Calculated properties

Calculations on Be4Se3O in P-43m (-2% axial strain in the [110] direction) with LDA (remark: without LO-TO splitting) yield a highest optical phonon frequency at Γ of 668 cm-1.
With SCAN0, we obtain for SiSn in Pmma (under biaxial strain of +3.6% in the (001) plane) a theoretical band gap of 0.8 eV.
Calculations on TaNi3 in Fmmm with r²SCAN yield a volume per atom of 12 A^3/atom. When TaNi3 (Pmmn) is measured, the volume is 12.22 Å³/atom (diffraction).
With M11-L, we obtain for Hf3STe4Se in P1 a theoretical band gap of 0.4 eV.
With PBEsol, we obtain for Mg2TeF2 in I4/mmm a N(E) within ~0.2 eV of E_F of 0.123 states/eV per atom, a shear modulus (VRH average) of 30.60 GPa, a modulus of elasticity (Hill average) of 80.77 GPa, a C11 of 129.7 GPa, a C12 of 66.65 GPa and a C13 of 37.39 GPa.
With rSCAN, we obtain for half-Heusler NaMgP in F-43m a volume per atom of 21 A^3/atom.
With PET-OMAD-S+D3(BJ) (machine-learned potential), we obtain for Al4NPAs2 in I-4 a volume per atom of 18 A^3/atom.
With TASK, we obtain for CsK3H4O4 in P1 an electron effective mass m* of 0.51 m₀.
Calculations on Au3Cu5 in Cmmm (at p = 3 GPa) with PBEsol yield a N(E) within ~0.2 eV of E_F of 0.287 states/eV per atom.
With mBEEF, we obtain for Sr2SnO4 in Cmce (under biaxial strain of -2% in the (100) plane) a volume per atom of 15 A^3/atom.
Calculations on Cs2K2OI2 in I4/mmm with PBEsol (remark: doubtful) yield a m_h* (harmonic average over directions) of 2.504 m₀.
Calculations on Mg3Hg2ZnS6 in P3m1 with PET-MAD-S 1.6 (machine-learned potential) yield a compression modulus of 59 GPa.
Calculations on ZrMgSi in P-6m2 with PBEsol yield a minimum optical phonon frequency ω_min at the Γ point (imaginary modes negative) of 44.98 cm-1.
Calculations on Na4GaI5 in I4/m with r²SCAN yield a minimum optical phonon frequency ω_min at the Γ point (imaginary modes negative) of 32.73 cm-1, an ε_∞ (isotropic average) of 3.895, a n_avg (long-wavelength limit, mean over directions) of 1.974 and a refractive index difference n_e − n_o of 0.111.
Calculations on In4LaY in F-43m with r²SCAN (remark: without LO-TO splitting) yield a highest optical phonon frequency at Γ of 200 cm-1.
With PBEsol, we obtain for orthorhombic SnS in Pnma (under biaxial strain of +2% in the (100) plane) (remark: doubtful: it relaxed to a cell whose proportions differ from the given one's by over 8%) an E(ε) − E(0) of 4.532 meV atom⁻¹ and a mean in-plane normal stress in the tension-positive convention of 1.622 GPa.
With PET-OMAD-S+D3(BJ) (machine-learned potential), we obtain for CdI2-type HfS2 (at p = 2 GPa) a minimum optical phonon frequency ω_min at the Γ point (imaginary modes negative) of 162.8 cm-1.
With PBEsol, we obtain for BaAu2P4 in I4/mmm an electrical resistivity at 300 K of 163 uOhm cm.
Calculations on Pb3CdSnS5 in R3m (+1% axial strain in the [0001] direction) with HSE06 (remark: without LO-TO splitting) yield a highest optical phonon frequency at Γ of 247 cm-1.
With PBEsol, we obtain for In2GaAl3As6 in P3m1 an enthalpy of formation of -0.3 eV atom⁻¹.
With HSE06+D3, we obtain for YBrCl2 in P1 (remark: without LO-TO splitting) a highest optical phonon frequency at Γ of 271 cm-1.
Calculations on Ga5PAsSb3 in R3m (+1.5% uniaxial strain along [11-20], other dimensions held) with PET-OMat-S (machine-learned potential) yield a minimum optical phonon frequency ω_min at the Γ point (imaginary modes negative) of 34.19 cm-1.
With r²SCAN, we obtain for Cs2KRbAu2P2 in Pm a minimum optical phonon frequency ω_min at the Γ point (imaginary modes negative) of 32.07 cm-1.
Calculations on NiSnO2 in P6_3/mmc with HSE06 (remark: not the ground state) yield a minimum optical phonon frequency ω_min at the Γ point (imaginary modes negative) of 25.06 cm-1.